When a 2D form of MnPtS3Se is calculated with HSEsol, the largest local spin magnetic moment μ_spin is 3.505 Bohr magnetons.

When CuCrS2 [R3m] is calculated with PBEsol, the largest local spin magnetic moment μ_spin is 2.598 Bohr magnetons. When CuCrS2 (R3m) is measured, the ordered moment is 2.37 μB (for Cr, by neutron diffraction).

We ran PBEsol on N on the O site (next to 1 Cd and 3 Mg) in triclinic CdMgO3Zn [No. 1] (substituted fraction x = 1/12) (remark: doubtful) and found that its largest local spin magnetic moment μ_spin is 0.425 Bohr magnetons.

When rhombohedral Hf4PS31Sn12 [No. 160] is calculated with r²SCAN, the largest local spin magnetic moment μ_spin is 0.396 Bohr magnetons.

We ran LDA on a (001)-oriented cubic GdSb surface [No. 225] (film 15.3 angstroms in thickness) and found that its largest local spin magnetic moment μ_spin is 6.781 Bohr magnetons.

We ran r2SCAN+rVV10 on rhombohedral AlFeLa2O6 [No. 148] (remark: not the ground state) and found that its largest local spin magnetic moment μ_spin is 3.913 Bohr magnetons.

When the neutral Ge vacancy in orthorhombic GeSe [No. 62] (biaxially strained by +2% in the (100) plane, cell of 32 atoms) is calculated with LDA, the largest local spin magnetic moment μ_spin is 0.000 Bohr magnetons.

We ran r2SCAN+rVV10 on a sheet of MnBi2Te4 [R-3m] (1 layer) and found that its largest local spin magnetic moment μ_spin is 4.341 Bohr magnetons.